{"formula": "CaVO2", "sg": "R-3m", "xc": "DFT-HSE06", "computed minimum direct band gap [eV]": 3.29}
{"formula": "hexagonal hafnium selenide (HfSe)", "sg": "P-6m2", "xc": "DFT-r2SCAN", "total magnetic moment per atom [μB/atom]": 0.00}
{"formula": "orthorhombic TaSbO4", "sg": "Pbcn", "xc": "G0W0 with spin-orbit coupling", "computed VBM–CBM gap [eV]": 3.60, "expt.": "TaSbO4 (Pna21): band gap = 3.7 eV (powder, diffuse reflectance)"}
{"formula": "Ni7O8", "sg": "Fm-3m", "xc": "r2SCAN+U+rVV10", "maximum atomic magnetic moment μ_max [μB]": 1.66, "J_s [T]": 0.00, "ferromagnetic stabilization energy relative to the lowest competing magnetic order [meV per magnetic atom]": -110}
{"formula": "hexagonal iron aluminum silicide (FeAl6Si2)", "sg": "P-62m", "xc": "DFT-r2SCAN", "average volume per atom [Å^3/atom]": 15.2}
{"formula": "trigonal hafnium zirconium nitride (Hf2Zr6N)", "sg": "P-3m1", "case": "(20-21) surface", "xc": "DFT-r2SCAN", "E_surf [J/m²]": 1.86}
{"formula": "Sc5GeTe5", "sg": "C2/m", "xc": "r2SCAN+rVV10", "elongation of the equilibrium crystal habit": 1.12, "ECS flatness": 1.09, "relative area of the most exposed facet family in the Wulff construction [%]": 36, "area-weighted mean surface energy from the Wulff construction [J/m²]": 0.62, "formation energy of a 5-nanometer particle [eV per atom]": -1.206, "sphericity (Wulff construction)": 0.83}
{"formula": "tetragonal lithium neodymium titanium oxide (LiNdTiO4)", "sg": "P4/nmm", "case": "(201) surface", "xc": "DFT-r2SCAN", "E_surf [J/m²]": 1.09}
{"formula": "tetragonal yttrium protactinium oxide (YPaO4)", "sg": "I4_1/amd", "xc": "DFT-r2SCAN", "elongation of the equilibrium crystal habit": 1, "ECS flatness": 1, "relative area of the most exposed facet family in the Wulff construction [%]": 100, "area-weighted mean surface energy from the Wulff construction [J/m²]": 0.95, "formation energy of a 5-nanometer particle [eV per atom]": -3.911, "sphericity (Wulff construction)": 0.85}
{"formula": "rhombohedral intermetallic Sr2Au6Ga3", "sg": "R-3c", "xc": "DFT-r2SCAN", "total magnetic moment per atom [μB/atom]": 0.00}
{"formula": "monoclinic Bi4As2S3", "sg": "C2/m", "xc": "HSE06 with spin-orbit coupling", "spin–orbit lowering of the HSE06 gap E_g [eV]": 0.00}
{"formula": "AgIn2AsSe2", "sg": "I-4m2", "xc": "HSE06+D3", "average volume per atom [Å^3/atom]": 27.1}
{"formula": "triclinic WIrSb4C6O6F26", "sg": "P1", "xc": "r2SCAN+rVV10", "bulk modulus K [GPa]": 15}
{"formula": "cubic lithium barium strontium hydride (Li2BaSrH6)", "sg": "Fm-3m", "case": "(110) surface", "xc": "DFT-r2SCAN", "ionization energy [eV]": 5.25}
{"formula": "RbAlTi3O8", "sg": "Cm", "xc": "DFT-r2SCAN", "density ρ [g cm⁻³]": 4.28, "E_compound − E_competing phases [meV per atom]": 21, "cohesive energy E_c [eV per atom]": 6.35}
{"formula": "orthorhombic erbium iridium phosphide (ErIrP)", "sg": "Pnma", "xc": "the RPA on formation and cohesion (on r2SCAN's orbitals)", "RPA-calculated E_form [eV per atom]": -1.19}
{"formula": "1T-PdS2", "xc": "DFT-r2SCAN", "total magnetic moment per atom [μB/atom]": 0.00}
{"formula": "indium phosphide (InP)", "case": "interstitial H (H_i)", "xc": "r2SCAN+rVV10", "effective volume of one added hydrogen atom [Å^3]": 10.3, "change in the cell's net magnetic moment due to a single hydrogen interstitial [μB]": 0.93}
{"formula": "PrPO4", "sg": "I41/amd", "xc": "DFT-r2SCAN", "hole polaron level depth (ε_pol − E_VBM) [eV]": 1.61, "E_ST(h⁺) [eV]": 0.535}
{"formula": "tetragonal Pr2O2Te", "sg": "I4/mmm", "case": "(100) surface", "xc": "DFT-r2SCAN", "remark": "4f levels left out", "semilocal IP [eV]": 3.83, "electron affinity (semilocal DFT) [eV]": 1.78}
{"formula": "monoclinic sodium silver gadolinium bromide (Na2AgGdBr6)", "sg": "C2", "xc": "DFT-HSE06", "computed VBM–CBM gap [eV]": 4.35}
{"formula": "monoclinic Zn2Si2AsP3", "sg": "C2", "case": "(001) surface", "xc": "r2SCAN+rVV10", "E_surf [J/m²]": 1.15}
{"formula": "rhombohedral intermetallic BaCu2Ga", "sg": "R-3m", "case": "(0001) surface", "xc": "DFT-r2SCAN", "remark": "on (0001), N next to Ba, H to Ba and Cu", "r2SCAN NH3* dissociation barrier [eV]": 0.83, "r2SCAN E_act for surface dissociation of NH3 (gas-phase initial state) [eV]": 0.11, "r²SCAN transition state energy for dissociative chemisorption of NH3 [eV]": 0.108}
{"formula": "weberite-type Na2Te2O7", "xc": "DFT-r2SCAN", "formation energy from the elements [eV per atom]": -1.38}